compound & symmetry & case & method & result & lab value \\
\hline
GeSi₅ & Imm2 & -2.25% strain along [010], no Poisson relaxation & DFT (PBEsol) & calculated smallest valence-to-conduction band gap at the same k-point 0.830 eV & - \\
MgNbVO2F8 & Cm & +2.4% uniaxial strain along [100] & DD-PBE0 & calculated smallest valence-to-conduction band gap at the same k-point 7.659 eV & - \\
AlInMo₂O₈ & P-3m1 & - & DSH & calculated smallest valence-to-conduction band gap at the same k-point 5.293 eV & - \\
Mg2Cd5STe6 & R3m & +1.2% biaxial strain in the (0001) plane & HSE06 hybrid DFT & calculated smallest valence-to-conduction band gap at the same k-point 1.312 eV; strain energy 2.141 meV/atom; half-trace of the in-plane stress tensor (compression negative) 0.849 GPa & - \\
BeLi2Cl4 & I-42m & - & DFT (PBEsol) & calculated smallest valence-to-conduction band gap at the same k-point 6.203 eV & - \\
MgPb₄S₃Se₂ & I4mm & - & PBEsol+SOC & calculated smallest valence-to-conduction band gap at the same k-point 0.413 eV & - \\
Na2MgHgF6 & R3 & - & r²SCAN+SOC & calculated smallest valence-to-conduction band gap at the same k-point 3.563 eV & - \\
InAlBP3 & Cm & +2.4% uniaxial strain along [010], other dimensions held & DFT (PBEsol) & calculated smallest valence-to-conduction band gap at the same k-point 0.651 eV & - \\
MgN₂Zr & R-3m & - & vdW-DF-C09 & calculated smallest valence-to-conduction band gap at the same k-point 2.039 eV & - \\
beta-sodium disulfide & P6₃/mmc & (0001) biaxial strain, ε∥ = +3%, ε⊥ = 0 & DFT-LDA & calculated smallest valence-to-conduction band gap at the same k-point 1.198 eV & - \\
InGa2Sb3 & I-4m2 & at 2 GPa & r²SCANh & calculated smallest valence-to-conduction band gap at the same k-point 0.793 eV & - \\
CsInO₂ & R-3m & - & HSE06 hybrid DFT & calculated smallest valence-to-conduction band gap at the same k-point 3.568 eV & - \\
Cl₅Cs₂ISn₂ & Amm2 & under biaxial strain of +2% in the (001) plane & M06-2X & calculated smallest valence-to-conduction band gap at the same k-point 4.356 eV & - \\
rock-salt MgSe & Fm-3m & +3.6% shear strain between [110] and [001] & GW (G0W0@PBE) & calculated smallest valence-to-conduction band gap at the same k-point 3.661 eV & unstrained MgSe (zincblende, F-43m): band gap 4.0 eV \\
AlInN₄Sc₂ & R-3m & under biaxial strain of -0.75% in the (0001) plane & HSE06 hybrid DFT & calculated smallest valence-to-conduction band gap at the same k-point 3.290 eV & - \\
CaI₆In₂Mg & Pm & - & DFT-LDA & calculated smallest valence-to-conduction band gap at the same k-point 2.533 eV & - \\
Sr2AuP & Fm-3m & - & DFT (PBEsol) & calculated smallest valence-to-conduction band gap at the same k-point 0.895 eV & - \\
As₃BGa₂ & I-4m2 & under biaxial strain of +3% in the (001) plane & HSE12 & calculated smallest valence-to-conduction band gap at the same k-point 1.409 eV & - \\
downeyite (selenium dioxide) & - & under biaxial strain of -3% in the (001) plane & HISS & calculated smallest valence-to-conduction band gap at the same k-point 6.021 eV & - \\
strontium zinc oxide & R-3m & (0001) biaxial strain, ε∥ = +2.4%, ε⊥ = 0 & LC-ωPBE & calculated smallest valence-to-conduction band gap at the same k-point 9.770 eV & SrZnO2 (Pnma): band gap 3.95 eV (nanostructure, optical absorption edge) \\
AsClSe & P3m1 & under biaxial strain of +3% in the (0001) plane & EV93 & calculated smallest valence-to-conduction band gap at the same k-point 1.353 eV & - \\
silicon carbide & P3m1 & - & HISS & calculated smallest valence-to-conduction band gap at the same k-point 4.482 eV & SiC (3C, F-43m): smallest direct gap 5.8 eV (X5v-X1c critical point transition, assigned with band calculation, reflectivity) \\
HfLuO₆Sb & P312 & - & HSE06 hybrid DFT & calculated smallest valence-to-conduction band gap at the same k-point 4.982 eV & - \\
BeSTe₃Zn₃ & Cm & - & HSE06 hybrid DFT & calculated smallest valence-to-conduction band gap at the same k-point 2.489 eV & - \\